{"formula": "Nb2 P3", "sg": "P-6m2, #187", "xc": "DFT (r2SCAN)", "density of states within about 0.2 eV of the Fermi level [states/eV per atom]": 0.712, "Drude plasma energy (mean over directions) [eV]": 3.032, "Drude plasma energy (in the basal plane) [eV]": 3.213, "Drude plasma energy (along c) [eV]": 2.633, "resistivity times mean free path, ρλ (mean over directions) [10⁻¹⁶ Ω m²]": 17.89, "resistivity times mean free path, ρλ (in the basal plane) [10⁻¹⁶ Ω m²]": 15.93}
{"formula": "Rh3 Sc2 Ti1", "sg": "P4/mmm, #123", "xc": "hybrid DFT (HSE06)", "remark": "doubtful: it includes the strain energy of another functional's geometry", "formation energy [eV per atom]": -1.1}
{"formula": "LaTaO4", "sg": "I41/amd", "xc": "DFT (r2SCAN)", "remark": "without LO-TO splitting", "highest zone-center phonon [cm⁻¹]": 901, "measured": "LaTaO4 (P21/c): highest zone-centre phonon 832 cm⁻¹ (polycrystal, 97.5% dense, infrared reflectivity fit)"}
{"formula": "Bi1 Sb3 Se6", "sg": "Cm, #8", "xc": "B1WC", "calculated band gap [eV]": 0.5}